Simulation summary

| Formula | Space group | Case | Theory | Remark | Result | experiment |
|---|---|---|---|---|---|---|
| Ag1 Au1 Zr4 | P4/mmm, tetragonal | - | DFT (PBEsol) | - | ρλ figure of merit for basal-plane transport 18.64 10⁻¹⁶ Ω m²; ρλ along the c-axis 15.21 10⁻¹⁶ Ω m²; Hill-averaged Poisson ratio 0.341; polycrystalline P-wave velocity 4.466 km s⁻¹; speed of sound (shear waves, polycrystal) 2.194 km s⁻¹; Debye temperature Θ_D from the average sound velocity 267.8 K | - |
| wolframite-type scandium tantalate | - | ε_[100] = +2%, uniaxial | r2SCAN meta-GGA | - | maximum first-shell bond length around scandium 2.186 Å; mean lateral strain ε_lat -0.782 % | - |
| ordered Sb2S0.5Se0.5Te2 | Cm, monoclinic | - | SevenNet-0+D3(BJ) (machine-learned potential) | - | compression modulus 40 GPa | - |
| Na2 Nb1 O4 Rb1 | I-42m, tetragonal | - | DFT (PBEsol) | - | atomic volume 16.7 Å³ per atom | - |
| Nb4GePN2 | P-6m2 | - | WC | - | atomic volume 13.6 Å³ per atom | - |
| Ga2 S1 Se1 Te2 Zn1 | P1, triclinic | - | HSE06 hybrid DFT | - | theoretical E_g 1.76 eV | - |
| Be1 Se4 Zn3 | P-43m, cubic | - | r2SCAN+D4 | doubtful: it includes the strain energy of another functional's geometry | E_f -0.85 eV atom⁻¹ | - |
| ScPdCuNi3 | R3m | - | PET-OMat-S (machine-learned potential) | - | Hill shear modulus 70.95 GPa; polycrystalline Young's modulus (Hill) 184.5 GPa; frequency of the highest optical mode at Γ in the computed cell 359.5 cm⁻¹; mixing energy relative to ScPdNi4 and ScPdCu4 in the F-43m structure 1.255 meV per atom; Hill-averaged Poisson ratio 0.300; polycrystalline P-wave velocity 5.489 km s⁻¹ | - |
| ordered CuAl0.75Ga0.25Ge | I4mm, tetragonal | - | DFT (PBEsol) | - | lowest Γ-point phonon frequency excluding acoustic modes (imaginary reported as negative) 51.56 cm⁻¹ | - |
| Ba1 Si1 Sr1 | F-43m, cubic | - | DFT (PBEsol) | - | Hill shear modulus 12.39 GPa; polycrystalline Young's modulus (Hill) 32.02 GPa; elastic stiffness coefficient c11 53.10 GPa; elastic stiffness coefficient c12 11.93 GPa; elastic stiffness coefficient c44 8.71 GPa; Hill-averaged Poisson ratio 0.292 | - |
| ordered Ba0.25Sr0.75S | P4/mmm, tetragonal | - | PET-OMat-S (machine-learned potential) | without LO-TO splitting | highest-frequency Γ mode without LO–TO splitting 247 cm⁻¹ | - |
| NiSi | C2/m | - | r2SCAN meta-GGA | - | average nearest-neighbor distance at the 4-coordinate Ni site 2.290 Å | - |
| geikielite (magnesium metatitanate) | R-3, rhombohedral | +2% biaxial strain parallel to (11-20) | DFT-LDA | - | atomic volume 10.3 Å³ per atom | unstrained MgTiO3 (R-3): volume = 10.25 Å³/atom (diffraction) |
| Co1 Fe2 Ge1 | P4/mmm, tetragonal | - | PET-OMat-S (machine-learned potential) | - | Hill shear modulus 50.76 GPa; polycrystalline Young's modulus (Hill) 136.9 GPa; elastic stiffness coefficient c11 167.4 GPa; elastic stiffness coefficient c12 145.9 GPa; elastic stiffness coefficient c13 124.5 GPa; elastic stiffness coefficient c33 238.8 GPa | - |
| Mo1 S4 Zn1 | P2/c, monoclinic | - | DFT (PBEsol) | without LO-TO splitting | highest-frequency Γ mode without LO–TO splitting 438 cm⁻¹ | - |
| ordered CuAlS1.5Te0.5 | C2, monoclinic | +0.75% biaxial strain parallel to (100) | LDA+SOC | - | theoretical smallest direct gap 1.097 eV | - |